Formula & Space group & Case & Functional & Remark & Result & lab value \\
\hline
orthorhombic MnFeCoSn & Pmmm & - & PBEsol+DMFT & - & calculated E$_{g}$ 0.00 eV & - \\
trigonal IrSF & P3m1 & - & rVV10 & - & single-crystal elastic constant C13 33.29 GPa; single-crystal elastic constant C33 51.85 GPa; single-crystal elastic constant C44 20.84 GPa; Poisson's ratio (Hill) 0.264 & - \\
tetragonal Mg$_{2}$CuGaSe$_{4}$ & I-42m & - & PBEsol & - & electron band mass 0.12 m_0 & - \\
ScTiRe4 & F-43m & - & PET-OMat-S (machine-learned potential) & - & lowest zone-center optical phonon frequency (negative if imaginary) 107.3 cm^-1 & - \\
monoclinic Cu2GeS3 & Cc & +1.5% biaxial strain in the (010) plane & PBEsol & doubtful: the gap is so narrow that the bands may be crossed or inverted & calculated E$_{g}$ 0.14 eV & unstrained Cu2GeS3 (Cc): band gap = 1.59 eV (exciton photoluminescence) \\
monoclinic Sn$_{3}$Si$_{4}$Ge$_{2}$C$_{3}$ & Cm & - & LDA & - & ΔE$_{f}$ 0.47 eV atom⁻¹ & - \\
trigonal Lu$_{3}$Zr$_{2}$N$_{4}$ & P-3m1 & - & PBEsol & - & lowest zone-center optical phonon frequency (negative if imaginary) 53.16 cm^-1; basal-plane resistivity due to electron-phonon scattering at 300 K 39.33 uOhm cm; phonon-induced electrical resistivity in the c direction at 300 K 72.81 uOhm cm; λ 0.421; electronic mean free path ℓ at 300 K 4.527 nm & - \\
monoclinic Y$_{2}$C$_{3}$N$_{6}$ & C2/m & - & PET-OMAD-S (machine-learned potential) & - & ΔE$_{f}$ -0.88 eV atom⁻¹ & - \\
tetragonal CsMg$_{4}$As$_{3}$ & P4/mmm & - & SCAN+rVV10 & - & electron band mass 0.35 m_0 & - \\
rhombohedral VS$_{2}$ (vanadium disulfide) & R-3m & - & rVV10 & not the ground state; doubtful; without LO-TO splitting & highest-frequency Γ mode without LO–TO splitting 414 cm^-1 & VS2 (P-3m1): highest zone-centre phonon = 390 cm⁻¹ (powder, 5 K, far-infrared absorption in a CsI pellet) \\
HgGa2Se2 & R-3m & - & HSE06 & doubtful: it relaxed to a cell whose proportions differ from the given one's by over 8% & average volume per atom 29.7 Å^3/atom & - \\
rhombohedral ordered Mg$_{0.2}$Hg$_{0.6}$Zn$_{0.2}$Te & R3m & uniaxial strain ∥ [11-20]: -1.2% & MACE-MPA-0 (machine-learned potential) & - & lowest zone-center optical phonon frequency (negative if imaginary) 18.79 cm^-1 & - \\
rhombohedral ordered In$_{0.5}$Ga$_{0.5}$S$_{0.75}$Se$_{0.25}$ & R3m & +1% (0001) biaxial strain & optB88-vdW & - & average volume per atom 26.0 Å^3/atom & - \\
rhombohedral Nb$_{2}$Cr$_{3}$Mo & R-3m & - & r²SCAN+rVV10 & - & average volume per atom 14.5 Å^3/atom & - \\
tetragonal K$_{2}$GeMoN$_{4}$ & I-4 & - & MACE-MPA-0 (machine-learned potential) & - & lowest zone-center optical phonon frequency (negative if imaginary) 63.39 cm^-1 & - \\
tetragonal ordered BaLaIn$_{0.5}$Ga$_{1.5}$Al$_{2}$ & I4mm & - & PBEsol & - & single-crystal elastic constant C33 39.83 GPa; single-crystal elastic constant C44 18.72 GPa; Poisson's ratio (Hill) 0.238; longitudinal sound velocity v$_{l}$ (polycrystalline) 3.466 km s⁻¹; speed of sound (shear waves, polycrystal) 2.031 km s⁻¹; Debye characteristic temperature from elastic data 226.2 K & - \\
monoclinic Sn$_{6}$Se$_{2}$Te$_{3}$S & C2 & - & r2SCAN & - & unit cell dimension a 7.545 Å; lattice parameter b 13.56 Å; unit-cell edge length c 7.543 Å; conventional unit cell angle β 110.3 degrees; mean bond length at the Te site for 6-fold coordination 3.181 Å; mean bond length at the S site for 6-fold coordination 3.069 Å & - \\
tetragonal Cd$_{2}$SnPbAs$_{4}$ & I-42m & - & r2SCAN & - & crystal density 6.054 g/cm³; nearest-neighbor distance averaged over all atoms 2.653 Å; unit cell dimension a 6.140 Å; unit-cell edge length c 12.38 Å; mean bond length between the Pb site and its 4 nearest neighbours 2.747 Å & - \\
Cd2Hg2ZnS5 & R3m & +0.75% biaxial strain in the (0001) plane & r2SCAN & without LO-TO splitting & highest-frequency Γ mode without LO–TO splitting 320 cm^-1 & - \\
ScW2B4 & Immm & - & r²SCAN+rVV10+SOC & - & average volume per atom 9.9 Å^3/atom & - \\
tetragonal Cs$_{2}$MgH$_{4}$ & I4/mmm & - & sX-LDA & - & calculated E$_{g}$ 3.49 eV & - \\
rhombohedral ordered Cd$_{0.25}$Hg$_{0.25}$Zn$_{0.5}$Se & R3m & - & HISS & - & calculated E$_{g}$ 1.36 eV & - \\
SrPb5Te6 & C2/m & - & B1WC & - & average volume per atom 33.8 Å^3/atom & - \\
hexagonal LiAuSn & P6$_{3}$/mmc & - & r2SCAN & - & basal-plane resistivity due to electron-phonon scattering at 300 K 22.81 uOhm cm; phonon-induced electrical resistivity in the c direction at 300 K 19.85 uOhm cm; λ 0.792; electronic mean free path ℓ at 300 K 6.819 nm & - \\